Crystal  Space group  Case  Theory  V/N [Å³/atom]  lab value
SnSSe  Pmc2_1, #26  -  r2SCAN+D3(BJ)  25  -
SrBi2TiO6  R3, #146  -  SevenNet-0 (machine-learned potential)  15  -
MoPt2-type VNi2  -  -  HISS  11  volume 11.57 Å³/atom (diffraction)
SrZrO3  Pnma  +2% biaxial strain in the (100) plane  HSE  14  unstrained SrZrO3 (Pnma): volume 13.79 Å³/atom (diffraction)
TiVNi8  Pmmm, #47  -  GGA-PBEsol  11  -
Ti2WAl2  P4/mbm, #127  -  GGA-PBEsol  16  -
Ba2Ag4InSn3  P-4m2  -  MS-B86bl  27  -
YSc2SiC  P4/mmm, #123  -  r2SCAN-L  19  -
AgAuGaBO4  I-4, #82  -  GGA-PBEsol  11  -
IrMn7  Fm-3m  -1% uniaxial strain along [001]  GGA-PBEsol  11  -
VMo2NbO8  P2/m, #10  +0.5% biaxial strain in the (100) plane  PET-MAD-S 1.6 (machine-learned potential)  11  -
EuPt2C  P6_222, #180  -  PBE+U  17  -
Ni3AgCuGa3  Pmm2  at 8 GPa  GGA-PBEsol  12  -
Ru4RhNi  P3m1, #156  -  HSE  13  -
ReSTe  P-6m2, #187  -  r2SCAN+rVV10  21  ReSTe (F-43m): volume 21.19 Å³/atom (diffraction)
CaCu2SiSe3Te  Ama2, #40  -  PET-MAD-S 1.6 (machine-learned potential)  24  -
TiNbCo4  F-43m  -  r²SCAN  12  -
YFe2C2  I4/mmm, #139  -  PET-OMat-S (machine-learned potential)  11  -
ordered BCl1.5I1.5  P-6, #174  at 1 GPa  HSE06+D3  33  -
Pb3STe2  P-3m1, #164  -  N12  31  -
cadmium diarsenide (CdAs2)  Pna2_1, #33  -  HSE  28  -
BaPb2P2O8  R3m  -  r²SCAN  14  -
HgBH5  C2/c, #15  -  HSE  11  -
Hf11Ru  Immm, #71  -1.2% biaxial strain in the (010) plane  MACE-MPA-0 (machine-learned potential)  21  -
Hf2W2C3  C2/m, #12  -  MACE-MPA-0 (machine-learned potential)  13  -
Y4CoRhPd  P2/m, #10  -  HSEsol+SOC  22  -
Sb2Al3PAs4  Imm2  -  GGA-PBEsol  26  -
indium monosulfide (InS)  Pnnm, #58  +1.5% uniaxial strain along [100]  HSE  26  unstrained InS (Pnnm): volume 23.29 Å³/atom (diffraction)
CrWCo10  Cm, #8  -  PET-OMat-S (machine-learned potential)  11  -
GaBPAs  R3m  +1.2% biaxial strain in the (0001) plane  HSE  17  -
C4H3F2N  Pbca, #61  at 3 GPa  vdW-DF3-opt1  9  C4H3F2N (Pbca) at ambient pressure: volume 10.40 Å³/atom (120 K, diffraction)
MgAl2SnO6  P-3m1, #164  -  r2SCAN+D3(BJ)  11  -